Within r²SCAN, CrVO4-type InPO4 (Cmcm) (at 300 K) is found to have a lattice thermal conductivity of 10 W/(m K), an isotopically pure lattice thermal conductivity of 10 W/(m K), a lattice thermal conductivity in 100 nm grains of 6.0 W/(m K), a lattice thermal diffusivity of 4.6 mm²/s, an isochoric heat capacity of 2.25 MJ/(m³ K) and a heat capacity weighted anharmonic linewidth percent of frequency of 1.7.
Within r²SCAN, BeO4Zn3 (Pmn2_1, No. 31) is found to have a strongest Raman line of 614 cm-1, a strongest Raman line percent of area of 31, a strongest Raman line efficiency of 39 ×10⁻⁹ per cm per sr, a total Raman efficiency of 130 ×10⁻⁹ per cm per sr and a mean electronic permittivity of 3.83.
MnO8P2Ti (P2_1/m, No. 11) (absolute temperature 600 K) was studied in r²SCAN+U, where its cubic forces at classical thermal displacements percent of harmonic equals 18, its four phonon percent of heat carrying phonons scattering equals 16 and its tunnelling percent of conductivity equals 20.
Within r²SCAN+rVV10 and r²SCAN, LaScSe6Y2 (R3, No. 146) (remark: signs depend on the cell's orientation) is found to have a piezoelectric strain coefficient (d11) of -4.5 pC/N, a piezoelectric strain coefficient (d14) of -0.5 pC/N, a piezoelectric strain coefficient (d15) of 2.5 pC/N, a piezoelectric strain coefficient (d22) of -0.9 pC/N, a piezoelectric strain coefficient (d31) of -0.4 pC/N and a piezoelectric strain coefficient (d33) of 3.1 pC/N.
Within r²SCAN+SOC, holes in cubic RbCdF3 (Pm-3m) is found to have a Seebeck coefficient at 600 K (doping 1e+18 per cm³) of 755 μV/K, a Seebeck coefficient at 600 K (doping 1e+19 per cm³) of 557 μV/K, a Seebeck coefficient at 600 K (doping 1e+20 per cm³) of 358 μV/K and a Seebeck coefficient at 600 K (doping 1e+21 per cm³) of 160 μV/K.
Al11GeZr4 (Pmmm, No. 47) was studied in r²SCAN, where its electron phonon coupling lambda equals 0.29, its three lowest branches share of lambda equals 12 %, its superconducting temperature equals 0.00 K, its superconducting temperature anisotropic equals 0.00 K, its Sommerfeld coefficient with phonon enhancement equals 15 mJ/(K² mol of formula units) and its states of both spins at Fermi level equals 0.30 per eV per atom.
Within r²SCAN, GaAl2CrS6 (C2/c) is found to have a mean on site force constant (Ga) of 104 N/m, a mean on site force constant (Al) of 199 N/m, a mean on site force constant (Cr) of 185 N/m and a mean on site force constant (S) of 153 N/m.
Within r²SCAN+rVV10, weinschenkite (YPO4·2H2O) (remark: without LO-TO splitting) is found to have a top optical phonon of 3395 cm-1.
AlIn2MnS6 (C2/c, No. 15) was studied in r²SCAN, where its highest phonon frequency equals 402 cm-1, its highest longitudinal phonon frequency at gamma equals 388 cm-1, its mean phonon frequency equals 215 cm-1, its Debye temperature of the mean phonon frequency equals 412 K, its widest phonon gap equals 0 cm-1 and its zero point energy equals 39.9 meV/atom.
Rb3AlO3 (C2/m) was studied in r²SCAN, where its highest phonon frequency equals 784 cm-1 and its highest longitudinal phonon frequency at gamma equals 784 cm-1.
Within r²SCAN, pentatungsten trisilicide (I4/mcm, No. 140) (absolute temperature 300 K) is found to have a median free path (heat carriers) of 65 nm, a median speed (heat carriers) of 2.8 km/s and a median lifetime (heat carriers) of 26 ps.
AgHg2InS4 (I-42m, No. 121) was studied in r²SCAN+rVV10, where its energy of formation equals -0.38 eV/atom.
CuNi2O4 (Fd-3m, No. 227) was studied in r²SCAN, where its volume equals 9.5 Å³/atom.
Cs2MnTe2 (Ibam) was studied in r²SCAN+rVV10, where its volume equals 42.8 Å³/atom. Experiment gives it a volume of 43.20 Å³/atom (diffraction).
Within r²SCAN, Bi6O20SrV4 (P-1, No. 2) is found to have a static permittivity of 37.8.
BaMgO8Si2Sr2 (P-3m1, No. 164) (absolute temperature 300 K) was studied in r²SCAN, where its cubic forces at classical thermal displacements percent of harmonic equals 14, its four phonon percent of heat carrying phonons scattering equals 21 and its tunnelling percent of conductivity equals 15.
Within r²SCAN+SOC, electrons in TlHoSe2 (R-3m) is found to have a Seebeck coefficient at 600 K (doping 1e+18 per cm³) of -727 μV/K, a Seebeck coefficient at 600 K (doping 1e+19 per cm³) of -529 μV/K, a Seebeck coefficient at 600 K (doping 1e+20 per cm³) of -333 μV/K and a Seebeck coefficient at 600 K (doping 1e+21 per cm³) of -157 μV/K.
Se3SnSr2 (C2/c, No. 15) was studied in r²SCAN+rVV10 and r²SCAN, where its strongest infrared line equals 152 cm-1, its strongest infrared line's intensity equals 258 km/mol, its total infrared intensity equals 1678 km/mol and its highest polar longitudinal frequency equals 198 cm-1.
Within r²SCAN+SOC, electron carriers in CsCl-type ruthenium monosilicide (remark: The undoped crystal's own electrons and holes change the coefficient by 10 μV/K or more up to 10²¹ per cm³ at 300 K, up to 10²¹ at 600 K and up to 10²¹ at 900 K, and the second set's often at heavier doping and lower temperature too. Those values hang on the overlap, and on giving electrons and holes the same relaxation time. HSE06 gives these bands no gap) is found to have a Seebeck coefficient at 300 K (doping 1e+18 per cm³) of -10 μV/K, a Seebeck coefficient at 300 K (doping 1e+19 per cm³) of -10 μV/K, a Seebeck coefficient at 300 K (doping 1e+20 per cm³) of -10 μV/K and a Seebeck coefficient at 300 K (doping 1e+21 per cm³) of -6 μV/K.
Ca3BiTe (Cmce) was studied in r²SCAN+rVV10, where its mean phonon frequency (Ca) equals 151 cm-1, its mean phonon frequency (Bi) equals 67 cm-1 and its mean phonon frequency (Te) equals 92 cm-1.
Within r²SCAN, CaCd2P2 (P-3m1, No. 164) is found to have a rms displacement at 298 K (Ca, c) of 0.102 Å, a rms displacement at 298 K (Ca, perpendicular to c) of 0.103 Å, a rms displacement at 298 K (Cd, c) of 0.114 Å, a rms displacement at 298 K (Cd, perpendicular to c) of 0.101 Å, a rms displacement at 298 K (P, c) of 0.097 Å and a rms displacement at 298 K (P, perpendicular to c) of 0.087 Å.
Within r²SCAN, O11Ru4Sr4 (Pm, No. 6) is found to have a nearest neighbours (Ru–O) of 1.96 Å and a nearest neighbours (Sr–O) of 2.48 Å.
Within r²SCAN, F3ISn2 (C222_1, No. 20) (remark: signs depend on the cell's orientation) is found to have a second-harmonic coefficient (d14) of 0.30 pm/V.
ordered Mg0.5Zn0.5SnAs2 (I-4, No. 82) was studied in r²SCAN+rVV10 and r²SCAN, where its mean electronic permittivity equals 11.55.
Within r²SCAN+U, F4Na2OV (C2/c, No. 15) is found to have a mean phonon frequency (Na) of 191 cm-1, a mean phonon frequency (V) of 359 cm-1, a mean phonon frequency (O) of 416 cm-1 and a mean phonon frequency (F) of 293 cm-1.
Be2GeO7Y2 (P-42_1m, No. 113) was studied in r²SCAN, where its percent change of axes for 1 percent of volume (a) equals 0.32 and its percent change of axes for 1 percent of volume (c) equals 0.37.
Within r²SCAN, As2CuO6 (C2/m, No. 12) (absolute temperature 600 K) is found to have a lattice thermal conductivity within one 100 nm grain (a) of 6.6 W/(m K), a lattice thermal conductivity within one 100 nm grain (b) of 6.6 W/(m K) and a lattice thermal conductivity within one 100 nm grain (c) of 3.3 W/(m K).
P-type carriers in strontium gallate (P2_1/c, No. 14) was studied in r²SCAN+SOC (remark: The holes are so heavy that they may hop rather than move in bands, which the calculation assumes), where its highest power factor over relaxation time (300 K) equals 0.84 ×10¹⁰ W/(m K² s), its highest power factor over relaxation time (600 K) equals 0.46 ×10¹⁰ W/(m K² s) and its highest power factor over relaxation time (900 K) equals 0.45 ×10¹⁰ W/(m K² s).
Within r²SCAN, AgMg4Zn (I422, No. 97) is found to have a percent change of axes for 1 percent of volume (a) of 0.35 and a percent change of axes for 1 percent of volume (c) of 0.30.
Within HSE06+SOC, holes in Ca6Sn2NF (Fm-3m) is found to have a Seebeck coefficient at 600 K (doping 1e+18 per cm³) of 431 μV/K, a Seebeck coefficient at 600 K (doping 1e+19 per cm³) of 258 μV/K and a Seebeck coefficient at 600 K (doping 1e+20 per cm³) of 114 μV/K.
GaO4VZn (C2/m, No. 12) was studied in r²SCAN+U and HSE06, where its strongest infrared line equals 403 cm-1, its strongest infrared line's intensity equals 1203 km/mol, its total infrared intensity equals 4728 km/mol and its highest polar longitudinal frequency equals 703 cm-1.
P-type carriers in CDy3In (Pm-3m, No. 221) was studied in HSE, where its Seebeck coefficient at 600 K (doping 1e+18 per cm³) equals -27 μV/K, its Seebeck coefficient at 600 K (doping 1e+19 per cm³) equals -24 μV/K, its Seebeck coefficient at 600 K (doping 1e+20 per cm³) equals 3 μV/K and its Seebeck coefficient at 600 K (doping 1e+21 per cm³) equals 84 μV/K.